Simulation summary

According to hybrid DFT (HSE06), a (110)-oriented surface of Cs2TiF6 (Fm-3m, #225) (12.7 Å slab) has a theoretical smallest direct gap of 7.142 eV.

At the rVV10 level, a sheet of W2SeTe3 (Cm) (1 layer) shows a theoretical smallest direct gap of 1.106 eV.

According to WC, the (001) surface of KAs (P212121) (5.8 Å film) has a theoretical smallest direct gap of 1.212 eV.

As measured, bulk MgTe (F-43m) has a band gap of 3.6 eV. At the DFT (LDA) level, a (010)-oriented surface of MgTe (Pmmn, #59) (14.0 Å slab) shows a theoretical smallest direct gap of 2.246 eV.

According to DFT (LDA), the (10-10) surface of Cs2PtF6 (P-3m1) (10.7 Å film) has a theoretical smallest direct gap of 2.582 eV.

In experiments on bulk LaLuO3 (perovskite, Pnma), the optical gap is 5.6 eV. According to AM05, a (11-20)-oriented surface of LaLuO3 (P3m1, #156) (5.6 Å slab) has a theoretical smallest direct gap of 3.377 eV.

According to HISS+SOC, a (010)-oriented surface of Rb2SnZn2Te4 (C2/m, #12) (6.7 Å slab) has a theoretical smallest direct gap of 1.769 eV.

Measurements on bulk InSe (P63/mmc) find a band gap of 1.28 eV. At the HSE06@PBE level, a nanosheet of β-InSe (1L) shows a theoretical smallest direct gap of 2.365 eV.

At the hybrid DFT (HSE06) level, a (11-20)-oriented surface of SnGe3Se3Te (R3m, #160) (10.1 Å slab) shows a theoretical smallest direct gap of 1.260 eV.

According to DFT-PBEsol, a (100)-oriented surface of Cs2PdH4 (P42/mnm, #136) (12.2 Å slab) has a theoretical smallest direct gap of 2.914 eV.

At the HISS level, a (010)-oriented surface of CsInBr3 (P-1, #2) (22.5 Å slab) shows a theoretical smallest direct gap of 4.101 eV.

According to hybrid DFT (HSE06), Sr3AsBi (Pmmn, #59) has a theoretical smallest direct gap of 1.199 eV.

At the HISS level, GaAl4P2As3 (I-4m2) shows a theoretical smallest direct gap of 2.572 eV.

According to HISS, a (110) film of CdZnS2 (about 10 Å thick ({21-30} on the underlying hexagonal axes), with Se for the outermost S) has a theoretical smallest direct gap of 2.931 eV.

According to HISS, a (100)-oriented surface of Sr2OTe (Cmcm, #63) (10.6 Å slab) has a theoretical smallest direct gap of 2.191 eV.

In experiments on LiCl (Fm-3m), the band gap is 9.4 eV. At the SCAN level, LiCl (P63/mmc) shows a theoretical smallest direct gap of 7.336 eV.